CoIr2Si6 [P-3m1, no. 164] (+2% uniaxial strain along [1-100], other dimensions held) was studied in DFT-PBE, where its mean distance to the nearest neighbour equals 2.402 Å, its shortest distance from Si to its first shell of neighbours equals 2.308 Å and its longest distance from Si to its first shell of neighbours equals 2.964 Å.

Within DFT-r2SCAN, Pb2ZrTiO6 [Fm-3m, no. 225] (at 2.5 GPa) is found to have an enthalpy relative to the P4/mmm structure of -22.80 meV/atom.

Ag [Fm-3m] was studied in DFT-r2SCAN, where its volume equals 17.3 Å³ per atom. As measured, it has a volume of 16.87 Å³/atom (diffraction).

MnZn [Pm-3m, no. 221] was studied in DFT-r2SCAN, where its density of states within about 0.2 eV of the Fermi level equals 0.489 states/eV per atom, its mean Fermi velocity equals 6.374 10⁵ m/s, its spin polarisation near the Fermi level equals -41.07 % and its largest spin moment on one atom equals 3.824 μB. Experimentally, Mn0.50Zn0.50 (alloy, β1, CsCl type, Pm-3m) has an ordered moment of 3.4 μB (for Mn, canted, total Mn moment, neutron diffraction).

Cd3MnAs2I2 [P3m1, no. 156] (-1% uniaxial strain along [1-100]) was studied in DFT-PBEsol, where its mean transverse strain equals 0.364 %.

Within PBE+D3, SnO2 [P63mc] (+4.5% biaxial strain in the (0001) plane) is found to have a theoretical band gap of 0.20 eV. When unstrained SnO2 (phase not stated) is measured, the band gap is 3.6 eV (bulk, approximate).

RbH8ScN4 [P4/n, no. 85] (on the lattice of RbH8AlN4) was studied in DFT-PBEsol, where its theoretical band gap equals 3.29 eV.

Within DFT-r2SCAN, Ga4N3P [P-43m] (on the lattice of Al4N3P) (remark: without LO-TO splitting) is found to have a highest zone-center phonon of 613 cm⁻¹.

Within DFT-r2SCAN, MoReS2Te2 [Imm2] (+2.4% biaxial strain in the (001) plane, other dimensions held) is found to have a density of states within about 0.4 eV of the Fermi level of 0.433 states/eV per atom, an energy relative to the unstrained cell of 10.65 meV/atom and a mean in-plane stress, positive in tension of 3.113 GPa.

Y2Ge2Te5 [P-3m1, no. 164] (P-3m1 order with 29% unlike pairs) was studied in rVV10, where its volume equals 32.2 Å³ per atom.

Within PET-OMAD-S (machine-learned potential), LiPtCd2 [Fm-3m, no. 225] is found to have a lowest optical phonon at the zone centre (negative if imaginary) of 124.2 cm⁻¹.

Within RPBE, rock-salt HfC [Fm-3m, no. 225] is found to have a density of states within about 0.2 eV of the Fermi level of 0.137 states/eV per atom.

LaScO3 [C2/m, no. 12] was studied in MACE-MPA-0 (machine-learned potential), where its bulk modulus equals 111 GPa.

Within TPSS, CoMn [Pm-3m, no. 221] is found to have a magnetic moment of 2.03 μB per atom.

In2GaAl3N6 [Cm, no. 8] was studied in PET-OMat-S (machine-learned potential), where its bulk modulus equals 159 GPa.

Cs2Ag2TiTe4 [P42/mcm, no. 132] was studied in PET-MAD-S 1.6 (machine-learned potential), where its formation energy equals -0.90 eV per atom.